Computed values

compound & space group & method & E$_{form}$ [eV atom⁻¹] & experiment \\
\hline
BaSi$_{2}$ (barium disilicide) & P6/mmm & hybrid DFT (HSE06) & -0.3 & BaSi2 (Pnma): formation enthalpy -140 kJ/mol, or -0.484 eV/atom (powder, Knudsen effusion vapour pressures) \\
CHfSZr & P$\bar{6}$m2 & DFT-PBEsol & -1.5 & - \\